DFT results

With LDA, we obtain for the CdAs (001) surface in Pbca (4.1 Å film) an E_vac − E_VBM of 4.74 eV. Calculations on a 2D form of PtSnS4 in P2/m (1 layer) with PBEsol yield an E_vac − E_VBM of 6.13 eV. Calculations on the (001) surface of SrI2 in Pnma (8.5 Å film) with PBE0@PBE yield an E_vac − E_VBM of 7.44 eV. Calculations on the Al2Ga3Sb5 (100) surface in Imm2 (8.7 Å film) with PBE yield an E_vac − E_VBM of 4.49 eV. With PBE, we obtain for the (001) surface of ZnSnO3 in C2/m (17.6 Å film) an E_vac − E_VBM of 7.60 eV. With PBEsol+D3, we obtain for the rocksalt ZnO (001) surface in Fm-3m (6.5 Å film) an E_vac − E_VBM of 4.81 eV. In the lab, ZnO (P63mc) shows an ionisation energy of 7.47 eV (valence band maximum relative to vacuum). With HSE06, we obtain for the TiZrS4 (010) surface in P2_1/m (5.5 Å film) an E_vac − E_VBM of 6.65 eV. Calculations on a 2D form of NiMnCl4 with r²SCAN yield an E_vac − E_VBM of 6.54 eV. Calculations on the TiHfO4 (100) surface in P-42_1m (9.5 Å film) with PBE yield an E_vac − E_VBM of 7.56 eV. Calculations on a cadmium dopant on an indium site in a sheet of InTe (1 in 18) with HSEsol (remark: doubtful) yield an E_vac − E_VBM of 5.56 eV. Calculations on a 2D form of gamma-GaSe in R3m (1 layer) with WC yield an E_vac − E_VBM of 5.64 eV. Experiment gives GaSe (P-6m2) an ionisation energy of 5.4 eV (ultraviolet photoemission in ultrahigh vacuum). With PBE, we obtain for a (100) slab of ZrO2 (about 7 Å thick, with Se for the outermost O) an E_vac − E_VBM of 5.43 eV.